- TaSe2 (P63/mmc): hybrid DFT (HSE06) calculated band gap 0.00 eV [experimental value: band gap = 0 eV (a metal, no gap)]
- orthorhombic Hf2ZrTiO8 (Cmm2): DD-RSH-CAM calculated band gap 5.59 eV